When the (101) Ti4CoGe3 surface in I4/mcm, tetragonal (11.0 Å film) is calculated with DFT-PBEsol, the density of electronic states g(E) within roughly 0.2 eV on either side of the Fermi level is 0.998 states/eV per atom.
We ran DFT-r2SCAN on a neutral platinum interstitial in Sr2Pt3Sn in R-3m, rhombohedral (24-atom cell) and found that its density of electronic states g(E) within roughly 0.4 eV on either side of the Fermi level is 0.402 states/eV per atom.
We ran DFT-r2SCAN on a thin (001)-oriented layer of HfTaSi (about 7 Å thick (on the ordered crystal's own axes), with Zr for the outermost Hf) and found that its vacuum work function is 3.00 eV.
In experiments on Mo2Se3Te (alloy, P63/mmc), the optical gap is 1.42 eV (1 layer, photoluminescence peak). When a 2D form of Mo2Se3Te in P2/m, monoclinic (1 layer) is calculated with r²SCAN+D3(BJ), the calculated band-gap energy is 1.45 eV.
We ran r²SCAN+D3(BJ) on a 2D form of HfZrS2Te2 in C2/m, monoclinic (3 layers) and found that its vacuum work function is 5.08 eV.
When In3NAsSb in Cm, monoclinic is calculated with DFT-HSE06, the volume is 25.7 Å3/atom.
We ran HSE12 on the (101) FeBi2 surface in I4/mcm, tetragonal (8.7 Å film) (remark: doubtful: the result may have an error that comes from the set-up or the analysis) and found that its maximum local spin moment is 3.154 Bohr magnetons.
We ran DFT-PBEsol on ScHfIr2 in Immm and found that its calculated band-gap energy is 0.00 eV.
When gallium on the indium site (11-fold site) in Pd2In3 in P-3m1, trigonal (1 in 27) is calculated with DFT-r2SCAN, the density of electronic states g(E) within roughly 0.4 eV on either side of the Fermi level is 0.256 states/eV per atom.
When La2Cu4P3 in I-4m2, tetragonal is calculated with r²SCAN+SOC, the density of electronic states g(E) within roughly 0.4 eV on either side of the Fermi level is 0.447 states/eV per atom.
We ran mBEEF on neutral scandium on the indium site in ScPd2In2 in P-3m1, trigonal (30-atom cell, from the pure elements) (remark: doubtful: it includes the strain energy of another functional's geometry) and found that its formation energy is -0.19 eV.
When the (100) surface of MgTl2SiSe4 in I-42m (7.9 Å film) is calculated with LAK, the calculated band-gap energy is 1.46 eV.